Calculated properties

hcp Fe in P63/mmc; PET-MAD-S 1.6 (machine-learned potential) (remark: without LO-TO splitting); highest zone-center phonon frequency: 300 cm⁻¹
In3CoNi2 in Cmmm, #65; PBEsol; volume: 17 Å³ per atom
ordered Ge0.75Si0.25 in P3m1, #156, -1.5% uniaxial strain along [0001]; PET-MAD-S 1.6 (machine-learned potential); energy relative to the unstrained cell: 2.367 meV/atom; uniaxial stress, positive in tension: -2.304 GPa
InSbTe3, two-dimensional crystal, +2% uniaxial strain along a shortest lattice vector, other dimensions held; PBE; energy relative to the unstrained cell: 0.954 meV/atom; uniaxial stress, positive in tension: 0.530 N/m
Pb2SiC in Cm, #8; TPSS; density of states within about 0.2 eV of the Fermi level: 0.372 states/eV per atom
ordered PdGe0.5Si0.5 in Cm, #8; PET-OMat-S (machine-learned potential); lowest optical phonon at the zone centre (negative if imaginary): 64.35 cm⁻¹
ordered Ti0.5Zr0.5N in P-6m2, #187; LDA; formation energy: -2.0 eV per atom
Zr2SrBa3O8 in Amm2, #38, +3% uniaxial strain along [001]; HSE06@PBE; computed band gap: 5.2 eV
ordered In0.5Ga0.5As in P3m1, #156; PET-OMAD-S (machine-learned potential); formation energy: -0.2 eV per atom
Nb2TiSi6 in C222, #21; PW91; density of states within about 0.2 eV of the Fermi level: 0.264 states/eV per atom
IrRuO4 in P-42_1m, #113, +1.5% biaxial strain in the (110) plane; r2SCAN; computed band gap: 0.0 eV
δ′-niobium nitride in P6_3/mmc, #194; PBE; density of states within about 0.2 eV of the Fermi level: 0.205 states/eV per atom; mean Fermi velocity: 4.497 10⁵ m/s; Drude plasma energy (mean over directions): 3.299 eV; Drude plasma energy (in the basal plane): 3.070 eV; Drude plasma energy (along c): 3.715 eV; resistivity times mean free path, ρλ (mean over directions): 21.89 10⁻¹⁶ Ω m² [lab value: NbN (Fm-3m): plasma energy = 8.89 eV (film, Drude-Lorentz fit to a published dielectric function), plasma energy = 9.15 eV (film, Drude-Lorentz fit to a published dielectric function), plasma energy = 10.6 eV (film, ellipsometry)]
Ag2NaPS4 in I-42m, #121; LDA; mean electron effective mass: 0.24 electron masses
Ni4PdCo2 in R-3m, #166; EAM (force field); bulk modulus: 174 GPa
SnSi2CO8 in P-4m2; HSE03; computed smallest direct gap: 4.792 eV
RbAsF6 in R-3; HSE06@PBE; computed smallest direct gap: 8.178 eV
ordered InP0.375As0.625 in Amm2, #38; r2SCAN; density: 5.246 g/cm³; mean distance to the nearest neighbour: 2.592 Å; lattice constant a: 4.265 Å; lattice constant b: 17.06 Å; lattice constant c: 12.06 Å; mean distance from the In site to its 4 nearest neighbours: 2.612 Å
AlGa2SbAs2 in P3m1, #156; r2SCAN; lattice constant a: 4.130 Å; lattice constant c: 10.13 Å; density: 4.861 g/cm³; mean distance to the nearest neighbour: 2.488 Å
MgSnO3 in R-3, on the lattice of MgTiO3; PBEsol; mean distance to the nearest neighbour: 1.969 Å; mean distance from the Sn site to its 6 nearest neighbours: 2.042 Å
Y2O3 in Pbcn; PBEsol; density: 5.423 g/cm³; mean distance to the nearest neighbour: 2.223 Å; lattice constant a: 8.272 Å; lattice constant b: 5.729 Å; lattice constant c: 5.836 Å; mean distance from the Y site to its 6 nearest neighbours: 2.282 Å [lab value: Y2O3 (cubic, Ia-3): density = 5.03 g/cm³ (X-ray density)]
tungsten disulfide in P6_3/mmc, #194, -2.4% biaxial strain in the (0001) plane; PBE+D3(BJ); lowest optical phonon at the zone centre (negative if imaginary): 31.41 cm⁻¹
Sn3Ag7Au2 in Amm2, #38, +3.6% shear strain between [010] and [100]; r2SCAN; mean distance to the nearest neighbour: 2.898 Å; shortest distance from Sn to its first shell of neighbours: 2.990 Å; longest distance from Sn to its first shell of neighbours: 3.199 Å
VLi2OF5 in P3_1, #144; r2SCAN; net magnetic moment: 0.0 μB per atom
alpha-BeI2 in Ibam; PBE+D3(BJ); volume: 33 Å³ per atom [lab value: volume = 34.29 Å³/atom (diffraction)]
FeMg6LiO8 in P4/mmm, #123; PBE+U; largest spin moment on one atom: 4.320 μB
In3GaP4 in I422, at 0.5 GPa; PBE; volume: 20 Å³ per atom
chromium oxybromide, two-dimensional crystal; PBEsol; electron affinity: 4.7 eV
zinc telluride in P6_3mc, #186; HSE06@PBE; computed smallest direct gap: 2.232 eV [lab value: ZnTe (F-43m): band gap = 2.26 eV (bulk)]
GaSb3Se4Te2 in R3m; LDA (remark: doubtful); density of states within about 0.2 eV of the Fermi level: 0.083 states/eV per atom
ordered Zr0.5Ti0.5O2 in R-3m, #166, at 6 GPa; LDA (VWN); computed smallest direct gap: 1.841 eV [lab value: Zr0.5Ti0.5O2 (alloy, Pbcn) at ambient pressure: band gap = 3.65 eV (diffuse reflectance at room temperature)]
Si2GeSn in P3m1, -3% biaxial strain in the (0001) plane; PBE; lowest optical phonon at the zone centre (negative if imaginary): 54.68 cm⁻¹
CsLiTa2O6 in Pmm2; SevenNet-0+D3(BJ) (machine-learned potential) (remark: doubtful: it relaxed to a cell whose proportions differ from the given one's by over 8%); volume: 16 Å³ per atom